PdCd (P4/mmm) by BEEF-vdW -> formation energy -0.43 eV per atom
Li5Hf2B2 (P-6m2, hexagonal) by DFT-PBE -> magnetic moment 0.00 μB per atom
Rb2NiCoCl6 (P4/mmm) by r2SCAN+U+rVV10 -> magnetic moment 0.00 μB per atom
LuAcS3 (Pnma) by DFT-r2SCAN -> density 6.90 g/cm³, energy above competing phases 32 meV/atom, cohesive energy 5.79 eV/atom
NaBiO2 (C2/c, monoclinic) by DFT-HSE06 -> volume 15.8 Å³ per atom; vs measured: volume 15.60 Å³/atom (diffraction)
Rb2BeHfO4 (I-4, tetragonal) by DFT-HSE06 -> theoretical least direct gap 5.23 eV
NaLa3Fe4O12 (I4/mmm, tetragonal) by DFT-r2SCAN -> density 6.18 g/cm³, energy above competing phases 4 meV/atom, cohesive energy 5.74 eV/atom, states at Fermi level 0.09 per eV per atom
Ti2Be2Al (Cmmm, orthorhombic) by DFT-r2SCAN -> density 3.56 g/cm³, energy above competing phases 12 meV/atom, states at Fermi level 0.33 per eV per atom
VReF6 (P4/mmm, tetragonal) by r2SCAN+U -> volume 15.9 Å³ per atom
MgBeSiO4 (I-4, tetragonal) by DFT-PBE -> density 2.83 g/cm³, energy above competing phases 39 meV/atom, cohesive energy 5.93 eV/atom
A-site-ordered perovskite BaLaCo2O6 (P4/mmm) by DFT-r2SCAN -> formation energy -2.22 eV per atom
HgSe (R-3) by r2SCAN+rVV10 -> volume 32.3 Å³ per atom; vs measured: HgSe (F-43m): volume 27.98 Å³/atom (diffraction)
BiMgO2I (P4mm) by r2SCAN+rVV10 -> theoretical least direct gap 2.80 eV
ilmenite-type magnesium titanate, (10-14) surface plane by DFT-r2SCAN -> ionization energy 7.20 eV
delafossite LuAgO2 by DFT-HSE06 -> theoretical least direct gap 4.38 eV
scandium fluoride (ScF3) (Pnma, orthorhombic) by DFT-HSE06 -> theoretical least direct gap 8.38 eV